Calculated properties

1. In4Pt4Y [P6_3/mmc], (10-12) surface: r²SCAN work function Φ 3.76 eV
2. Au2GaMg [P6_3/mmc], (10-10) surface: r²SCAN+rVV10 work function Φ 4.19 eV
3. Cd2TeSe [P-4m2], (112) surface: r²SCAN+rVV10 ionization potential 5.70 eV
4. Ga2GeMn5 [I4/mmm], (114) surface: RPBE E_ads(H) from RPBE -0.64 eV, E_ads(N) from RPBE -0.63 eV, RPBE adsorption energy difference E_ads(H) − E_ads(N) -0.014 eV
5. α-cobalt metavanadate, (11-2) surface: r²SCAN+U+rVV10 surface energy γ 1.13 J/m2
6. InMgTm [P-62m]: r²SCAN enthalpy of formation -0.47 eV atom⁻¹
7. KNaO7P2Zn [P2_1/c]: r²SCAN K0 41 GPa
8. AgCl8Hg2Rb2 [C2/m]: r²SCAN+rVV10 site magnetic moment (max.) 0.34 μB, saturation magnetic polarisation Js 0.00 T, energy of the lowest non-ferromagnetic order relative to the ferromagnetic state -30 meV per magnetic atom
9. NbPSe [Immm]: r²SCAN elongation of the equilibrium crystal habit 1.31, flatness of the equilibrium crystal habit 1.93, area fraction of the dominant facet family in the Wulff shape 69 %, Wulff-shape surface energy Σγ_hkl A_hkl/ΣA_hkl 0.53 J/m2, formation energy E_f of 5 nm NPs -0.740 eV atom⁻¹, degree of sphericity of the equilibrium crystal habit 0.77
10. HfInNTi [P-3m1]: r²SCAN cell volume per atom 15.6 Å^3/atom
11. NdOSbZn [P4/nmm]: r²SCAN+rVV10 modulus of rigidity 31 GPa, Young's modulus 81 GPa
12. Cu2MgSnTe4 [I-42m]: HSE06+D3 enthalpy of formation -0.36 eV atom⁻¹
13. Ba2P3Zn2 [C2/m], interstitial B (B_i): r²SCAN+rVV10 (remark: may include the filling of a band, with the framework broken) interstitial boron binding energy -1.09 eV
14. Pd3Te2 [Cmcm], (110) surface: BEEF-vdW, on RPBE's structures adsorption energy ΔE_O calculated with the BEEF-vdW functional 2.16 eV, ΔE_CO* (BEEF-vdW) -0.62 eV, difference in adsorption energies (O minus CO) at the BEEF-vdW level 2.78 eV
15. Fe4Ni [R-3m], (01-18) surface: r²SCAN surface energy γ 2.50 J/m2
16. MgZnS2 [P-4m2], (112) surface: RPBE E_ads(H) from RPBE 1.79 eV
17. O9Rb2Si3Sn [P6_3/m]: HSE06 calculated Eg 6.03 eV
18. Pd5SiZr [P4/mmm], (001) surface, slab: large: the study of adsorption in BEEF-vdW (on RPBE's structures) BEEF-vdW ensemble spread of the H* binding energy 0.07 eV, BEEF-vdW ensemble spread of the S* binding energy 0.20 eV, BEEF-vdW ensemble standard deviation of E_ads(H) − E_ads(S) 0.22 eV
19. BeGe2N4Zn [I-4]: DD-RSH-CAM with spin-orbit coupling calculated Eg 4.40 eV
20. YCrOSe2 [C2/m]: r²SCAN (remark: the magnetic order is undecided) net magnetization 0.00 μB per atom
21. AgCdCuGeSe4 [I-4], interstitial Mn (Mn_i): the study of a defect (r²SCAN, against HSE06's band edges) interstitial E_f at EF = Eg/2 (elemental chemical potential) -0.18 eV
22. BaCu2O2 [I4_1/amd]: r²SCAN+U modulus of rigidity 23 GPa, Young's modulus 63 GPa
23. FeO (ferrous oxide) [C2/c]: r²SCANh calculated Eg 1.81 eV
24. Ca2SbH [P4/nmm]: G0W0 for the filled bands (from r²SCAN, with r²SCAN's spin-orbit coupling) calculated G0W0 band gap 1.45 eV, G0W0 upper valence band width 2.89 eV, calculated G₀W₀ quasiparticle gap less the width of the topmost group of valence bands -1.45 eV
25. Ca3Pd4As4 [Pmmm], (112) surface: r²SCAN work function Φ 4.02 eV
26. Sc4Ti3O12 [R-3]: r²SCAN enthalpy of formation -3.54 eV atom⁻¹
27. CoGe2 (cobalt digermanide) [Cmce], compare: mixture: LDA V0 (LDA) 13.63 Å^3/atom, E_f (LDA) -0.259 eV atom⁻¹
28. BiCo2O6 [P-31m], (10-11) surface: r²SCAN+rVV10 work function Φ 6.56 eV
29. Ag2GeHgS2Te2 [C2], (101) surface: r²SCAN+rVV10 surface energy γ 0.39 J/m2
30. Ba2OSe [P4/nmm]: derived from HSE06, and from the study of self-trapping (r²SCAN+rVV10, with the carrier's self-interaction removed), with any spin-orbit correction calculated band gap (including any spin-orbit correction) minus the self-trapped hole level depth 2.33 eV
31. wurtzite beryllium selenide: r²SCAN r2SCAN high-frequency relative permittivity 5.57 [experimental value: BeSe (F-43m): electronic permittivity 6.1]
32. ScTi2Co3 [P4/mmm], (103) surface: r²SCAN surface energy γ 2.20 J/m2